- Y2ZnSnO6 in C2/m, at 7.5 GPa: DFT (r2SCAN) volume 11.9 Å³/atom
- IrCo₂Cu₂Al in Imm2, at p = 3 GPa: DFT (PBEsol) lattice constant a 4.115 Å, lattice constant b 4.900 Å, lattice constant c 7.134 Å, density 10.72 g/cm³, mean distance to the nearest neighbour 2.392 Å, shortest distance from Al to its first shell of neighbours 2.395 Å
- IrCoSi₄ in R3̄m: DFT (r2SCAN) volume 13.9 Å³/atom
- Hf3ZrSe3Te5 in P3m1, at 3 GPa: rev-vdW-DF2 volume 25.8 Å³/atom
- LaIr₂Ga₂ in P4/nmm: DFT (r2SCAN) density of states within about 0.2 eV of the Fermi level 0.426 states/eV per atom
- ordered Cd₀.₅Zn₀.₅S in P4̄m2, biaxially strained by +0.8% in the (110) plane: DFT (PBEsol) volume 22.0 Å³/atom
- SrMg₆Zn₄ in P6̄m2: vdW-DF-C09 theoretical band gap 0.00 eV
- IrCo₃Ni₂ in Amm2: DFT (r2SCAN) density of states within about 0.2 eV of the Fermi level 0.843 states/eV per atom, spin polarisation near the Fermi level -51.26 %, shear modulus (Hill average) 103.3 GPa, Young's modulus (Hill average) 270.8 GPa, largest spin moment on one atom 2.042 μB, Poisson's ratio (Hill average) 0.311
- RbTlZn₂Sb₂ in P3̄m1: PET-OMat-S (machine-learned potential) bulk modulus 23 GPa
- C₁₆H₈S₃ in P2₁2₁2₁: DFT-LDA volume 10.3 Å³/atom; vs experimental value: volume 11.37 Å³/atom (173 K, diffraction)
- InAsF6 in R-3: DSH theoretical band gap 7.09 eV
- Nb3Si2 in P4/mbm, +1.6% biaxial strain in the (100) plane, other dimensions held: WC density of states within about 0.2 eV of the Fermi level 0.701 states/eV per atom
- PuO in R3̄m, under uniaxial strain of +0.8% in the [11̄00] direction: PBEsol+SOC net magnetic moment 0.00 μB/atom
- BaCa₂Pb in Cmcm: AM05 (remark: without LO-TO splitting) highest zone-center phonon frequency 176 cm-1
- Ti₃SbO₂ in P3̄m1, at p = 3 GPa: HISS density of states within about 0.2 eV of the Fermi level 0.487 states/eV per atom
- Sr₂Au₁₀AlGa in P4̄m2, under uniaxial strain of -1% in the [001] direction: DFT (r2SCAN) volume 19.7 Å³/atom